Computed values

Within rev-vdW-DF2, Ta2Te3 in C2/m is found to have a volume of 26.2 A^3/atom. In the lab, Ta2Te3 (C2/m) shows a volume of 25.83 Å³/atom (diffraction). Within r²SCAN+U, Li$_{2}$MoF$_{5}$ in I4/m is found to have a volume of 12.7 A^3/atom.